Computed values

[r²SCAN] Tb₃Ru₂Ge₃(001) surface (space group Cmcm, #63), TbGe-terminated, with Tb beneath: electron work function = 3.28 eV
[r²SCAN+rVV10] Sr₅Al₂As₆(110) surface (space group Pbam, #55), Al-terminated, with As beneath: electron work function = 4.52 eV
[r²SCAN] Ti₃Te(101) surface (space group I4̄, #82), Te-terminated, with Te and Ti beneath: electron work function = 3.89 eV
[r²SCAN] Sr₃Mg₂In(101̄0) surface (space group P3̄m1, #164), Sr₂MgIn-terminated, with Sr₂Mg₂ beneath: electron work function = 2.87 eV
[r²SCAN] Ga₂Al₃O₈(001) surface (space group C2/m, #12), Al-terminated, with Ga beneath: electron work function = 5.14 eV
[r²SCAN] SrAuSi₃(001) surface (space group I4mm, #107), Sr-terminated, with Si beneath: electron work function = 2.07 eV
[r²SCAN] Ba₇Al₁₀(101̄1) surface (space group R3̄m, #166), Ba-terminated, with 2 Al and Al beneath: electron work function = 2.10 eV
[r²SCAN] Al₇C₃N₃(101̄1) surface (space group P6₃mc, #186), C-terminated, with Al and AlC beneath: electron work function = 4.40 eV
[r²SCAN] Pd9Te4 (space group P21/c), (001) surface, ending in Pd over Pd and Pd: electron work function = 4.83 eV
[r²SCAN] aluminum(100) surface (space group Im3̄m, #229), terminated by half a layer of Al, with Al beneath: electron work function = 4.23 eV [observed: Al (Fm-3m): work function = 4.3 eV (single crystal, (100) face, photoelectric threshold)]
[r²SCAN] YNi₄B(101̄0) surface (space group P6/mmm, #191), NiB-terminated, with 4 Ni beneath: electron work function = 5.19 eV
[r²SCAN] La₃Pt₄(112̄0) surface (space group R3̄, #148), terminated by half a layer of Pt, with La beneath: electron work function = 3.42 eV
[r²SCAN] Zr₂NiP₂(101̄0) surface (space group P6₃/mmc, #194), terminated by P (out of Zr₂P), with 2 Zr (out of Zr₂P) and Ni₂P₂ beneath: electron work function = 4.13 eV
[r²SCAN] Sc₇AsS₅(001) surface (space group Cmcm, #63), terminated by half a layer of S, with Sc beneath: electron work function = 3.93 eV
[r²SCAN] CuNiCr₄Se₈(110) surface (space group F4̄3m, #216), CuNiCr₂Se₄-terminated, with Cr₂Se₄ beneath: electron work function = 5.51 eV
[r²SCAN] ThAuSi(101̄0) surface (space group P6̄m2, #187), Au-terminated, with Si beneath: electron work function = 4.02 eV
[r²SCAN] Zr₅Sn₃Se(0001) surface (space group P6₃/mcm, #193), terminated by half a layer of Zr₂Se, with Zr₃Sn₃ beneath: electron work function = 3.49 eV
[r²SCAN] CaRh₂Sn₂(001) surface (space group P4/nmm, #129), terminated by half a layer of Ca, with Sn beneath: electron work function = 3.13 eV
[r²SCAN] PrCd(111) surface (space group Pm3̄m, #221), Pr-terminated, with Cd beneath: electron work function = 2.48 eV
[r²SCAN+rVV10] trigonal GST-225(101̄0) surface, terminated by half a layer of Ge₂Te, with SbTe₂ beneath: electron work function = 4.69 eV [observed: Ge2Sb2Te5 (metastable rock salt, Fm-3m): work function = 5.1 eV (film, (111) face, laser photoemission)]
[r²SCAN] half-Heusler TiIrSb(111) surface, Ti-terminated, with Ir beneath: electron work function = 3.67 eV
[r²SCAN] La₂MnIr₃(101̄1) surface (space group R3̄m, #166), terminated by half a layer of Ir, with La beneath: electron work function = 2.89 eV
[r²SCAN] NdOs4P12 (space group Im-3), (211) surface, ending in P over P and NdOs2: electron work function = 4.34 eV
[r²SCAN] Pd₂Se(110) surface (space group C2/c, #15), Se-terminated, with Pd beneath: electron work function = 4.93 eV
[r²SCAN] Cu₄NiSi₂S₇(1̄11) surface (space group P1, #1), S-terminated, with Cu and S beneath: electron work function = 5.73 eV
[r²SCAN+rVV10] Ag2MnAlSe4 (space group I-4), (101) surface, ending in Ag over Se: electron work function = 5.65 eV
[r²SCAN] Y₂Ni₃Si₅(110) surface (space group Ibam, #72), terminated by half a layer of Y, with 2 Si beneath: electron work function = 4.03 eV
[r²SCAN] Ti₃WIr₂(130) surface (space group Cmmm, #65), terminated by 3 Ti, with WIr₂ beneath: electron work function = 3.92 eV
[r²SCAN] V₆MoMn(100) surface (space group P4/mmm, #123), V₃Mn-terminated, with V₃Mo beneath: electron work function = 4.62 eV
[r²SCAN] Ni₃PtSi₄(100) surface (space group P2₁/m, #11), Si-terminated, with Si and Ni₂Pt₂ beneath: electron work function = 4.98 eV
[r²SCAN] BaPd3Cu2 (space group P6/mmm), (10-10) surface, ending in half a plane of BaPd over Cu: electron work function = 2.50 eV
[r²SCAN] TmCo₃B₂(101̄0) surface (space group P6/mmm, #191), B-terminated, with 2 Co beneath: electron work function = 5.36 eV